Computed values

With r²SCAN, we obtain for BGO (bismuth germanate) (remark: without LO-TO splitting) a highest Γ-point phonon frequency of 814 cm^-1. In the lab, it shows a highest zone-centre phonon of 816 cm⁻¹ (cubic eulytite, single crystal, 300 K, polarized Raman).

Calculations on MgZr3N in Pm-3m with r²SCAN yield a superconducting gap Δ of 0.034 meV, a London magnetic penetration depth of 62 nm, a coherence length of 2100 nm, a phonon-enhanced Sommerfeld coefficient of 7.4 mJ/(K² mol of formula units), a density of states at the Fermi level for both spins of 0.45 per eV per atom and an unscreened plasma frequency of 3.7 eV.

Calculations on dolomite-type SrSn(BO3)2 in R-3 with r²SCAN yield a single-axis rms displacement u_rms (Sr, 0 K) of 0.041 angstrom, a single-axis rms displacement u_rms (Sn, 0 K) of 0.031 angstrom, a single-axis rms displacement u_rms (B, 0 K) of 0.052 angstrom and a single-axis rms displacement u_rms (O, 0 K) of 0.057 angstrom.

With r²SCAN, we obtain for Ca6MnN5 in P6_3/mcm (remark: without LO-TO splitting) a highest Γ-point phonon frequency of 754 cm^-1.

Calculations on CdZnTe2 in Cm with r²SCAN+rVV10 and r²SCAN yield a centre of the most intense infrared absorption band of 151 cm^-1, an integrated IR intensity (strongest peak) of 93.8 km/mol, a total infrared intensity of 523 km/mol and a largest ω_LO among the polar modes of 196 cm^-1.

With r²SCAN+rVV10, we obtain for Rb2PbThSe4 in P2/m (at 300 K) an a-axis lattice thermal conductivity of a single 100 nm grain of 1.1 W/(m·K), a grain-interior phonon thermal conductivity parallel to b at 100 nm grain size of 1.3 W/(m·K) and a c-axis κ_ph within one 100 nm crystallite of 0.81 W/(m·K).

Calculations on orthorhombic iron diselenide (temperature: 300 K) with r²SCAN yield a phononic part of the thermal conductivity of 28 W/(m·K), an isotopically pure κ_ph of 33 W/(m·K), a phonon thermal conductivity for a grain size of 100 nm of 17 W/(m·K), a lattice heat diffusivity of 12 mm²/s, a C_V/V of 2.28 MJ/(m³ K) and a heat-capacity-weighted relative anharmonic linewidth (% of phonon frequency) of 0.23. As measured, it has a thermal conductivity of 7.96 W/(m K) (polycrystal, 99.7% dense, 300 K, less the electrons' part, laser flash).

With r²SCAN+rVV10, we obtain for Mg2Al2Se4S in P-3m1 (temperature: 300 K) an a-axis lattice thermal conductivity of a single 100 nm grain of 5.5 W/(m·K), a grain-interior phonon thermal conductivity parallel to b at 100 nm grain size of 5.5 W/(m·K) and a c-axis κ_ph within one 100 nm crystallite of 0.52 W/(m·K).

Calculations on CrZr3S8 in R-3m with r²SCAN+rVV10 yield an average vibrational frequency of the chromium atoms of 183 cm^-1, an average vibrational frequency of the zirconium atoms of 145 cm^-1 and an average vibrational frequency of the sulfur atoms of 243 cm^-1.

With r²SCAN and r²SCAN+rVV10, we obtain for AsPO4 in Pnma a largest ω_LO among the polar modes of 1268 cm^-1.

Calculations on Ti 2p core electrons in Ti7WN8 in Fm-3m (reference: titanium, in space group 194) with r²SCAN yield a BE relative to E_F of 454.80 eV, a core-level ΔE_b of 1.00 eV, an initial-state core-level shift of 1.10 eV and a screening contribution to ΔE_B of -0.11 eV.

Calculations on NiSO4 (nickel(II) sulfate) in Pmn2_1 (temperature: 300 K) with r²SCAN+U yield an a-axis lattice thermal conductivity of a single 100 nm grain of 4.2 W/(m·K), a grain-interior phonon thermal conductivity parallel to b at 100 nm grain size of 4.5 W/(m·K) and a c-axis κ_ph within one 100 nm crystallite of 4.9 W/(m·K).

With HSE06+SOC, we obtain for conduction electrons in Ca3In2P4 in Pnnm a S (900 K, doping 1e+18 cm⁻³) of -614 uV/K, a S (900 K, doping 1e+19 cm⁻³) of -417 uV/K, a S (900 K, doping 1e+20 cm⁻³) of -224 uV/K and a S (900 K, doping 1e+21 cm⁻³) of -68 uV/K.

With r²SCAN, we obtain for Li4P2O7 (lithium diphosphate) in P-1 a c_V(298 K) of 1.03 J/(g K).

Calculations on mobile holes (h⁺) in Y4N2SeS2 in C2/m with r²SCAN+SOC yield a S (600 K, doping 1e+18 cm⁻³) of 592 uV/K, a S (600 K, doping 1e+19 cm⁻³) of 394 uV/K, a S (600 K, doping 1e+20 cm⁻³) of 206 uV/K and a S (600 K, doping 1e+21 cm⁻³) of 58 uV/K.

With r²SCAN, we obtain for fcc copper (temperature: 300 K) a median free path ℓ of the phonons that carry heat of 10 nm, a median group velocity v_g of the heat carriers of 2.4 km/s and a median relaxation time τ of the heat carriers of 3.4 ps.